Simulation summary

compound & space group & system & theory & remark & V/N [Å3/atom] & measured \\
\hline
hexagonal Cs$_{2}$MnCdBr$_{6}$ & No. 187 & 2/2 superlattice & DFT-PBEsol & not the ground state & 32.7 & - \\
CsPbAs & R3m & - & DFT-r2SCAN & - & 38.2 & - \\
rhombohedral Cs$_{2}$LuScTe$_{4}$ & No. 166 & 1/1 superlattice & DFT-HSE06 & - & 37.3 & - \\
trigonal BaGaBi & No. 156 & - & SevenNet-0+D3(BJ) (machine-learned potential) & doubtful: it relaxed to a cell whose proportions differ from the given one's by over 8% & 33.2 & - \\
tetragonal GeSe$_{2}$ & No. 122 & - & PET-MAD-S 1.6 (machine-learned potential) & - & 28.1 & - \\
trigonal MgYCuAs$_{2}$ & No. 156 & - & PET-OMAD-S (machine-learned potential) & - & 20.0 & - \\
Pd3Pt3Cu4 & P2/c & 2 + 2 superlattice & DFT-r2SCAN & - & 13.8 & - \\
K2TaNbO6 & R3m & 2 + 2 superlattice & DFT-r2SCAN & - & 12.9 & - \\
tetragonal Nb$_{2}$Fe & No. 139 & - & MS-B86bl & - & 15.7 & - \\
alpha-VIr & - & - & DFT-PBEsol & - & 13.4 & volume = 13.67 Å³/atom (diffraction) \\
hexagonal WAl$_{5}$ & No. 182 & - & rSCAN & - & 15.1 & - \\
MoWPt2Pd2 & Pmm2 & 2 + 2 superlattice & DFT-PBEsol & - & 14.7 & - \\
monoclinic IrGaSi & No. 10 & 1/1 superlattice & DFT-PBEsol & - & 14.8 & - \\
orthorhombic CaCu$_{2}$O$_{3}$ & No. 59 & - & SevenNet-l3i5 (machine-learned potential) & - & 12.7 & - \\
monoclinic ordered ReAl$_{0.5}$Ga$_{0.5}$Si & No. 11 & 2/2 superlattice & DFT-PBEsol & - & 13.6 & - \\
MnVRh2 & P4/mmm & 2 + 2 superlattice & MACE-MPA-0 (machine-learned potential) & not the ground state & 14.0 & - \\
Ir3Ni2 & R-3m & - & DFT-r2SCAN & - & 13.0 & - \\
monoclinic IrSi$_{2}$ & No. 12 & - & DFT-PBEsol & - & 14.7 & - \\
hexagonal BaNiS$_{3}$ & No. 194 & - & DFT-HSE06 & - & 21.7 & - \\
monoclinic ordered Hf$_{0.5}$Ti$_{0.5}$W$_{2}$N & No. 11 & 2/2 superlattice & MACE-MPA-0 (machine-learned potential) & - & 13.4 & - \\
antiperovskite Sr$_{3}$SnO & No. 221 & - & DFT-r2SCAN & - & 27.4 & - \\
rhombohedral ScInO$_{3}$ & No. 161 & - & MACE-MPA-0 (machine-learned potential) & - & 12.6 & - \\
tetragonal Sc$_{4}$Co$_{3}$Ga & No. 123 & - & DFT-PBEsol & - & 15.5 & - \\
ScZrP2 & R-3m & - & DFT-r2SCAN & - & 18.6 & - \\
tetragonal AlSb & No. 136 & - & DFT-HSE06 & - & 30.9 & AlSb (F-43m): volume = 28.86 Å³/atom (diffraction) \\
hexagonal TaTe$_{2}$ & No. 187 & - & r2SCAN+D3(BJ) & - & 27.0 & TaTe2 (C2/m): volume = 26.32 Å³/atom (diffraction) \\
orthorhombic W$_{2}$CoIr & No. 51 & 1/1 superlattice & PET-OMat-S (machine-learned potential) & - & 14.2 & - \\
wurtzite GeC & No. 186 & - & r2SCAN+D3(BJ) & - & 12.0 & - \\
monoclinic VWIr$_{4}$ & No. 13 & 2/2 superlattice & DFT-PBEsol & - & 14.1 & - \\
monoclinic Hf$_{8}$VMo & No. 11 & 2/2 superlattice & MACE-MPA-0 (machine-learned potential) & - & 20.6 & - \\
NiAs-type TiS & - & - & DFT-PBEsol & - & 14.3 & volume = 15.18 Å³/atom (diffraction) \\
orthorhombic Mg$_{4}$La$_{6}$GaSn & No. 65 & 1/1 superlattice & SevenNet-l3i5 (machine-learned potential) & - & 30.5 & - \\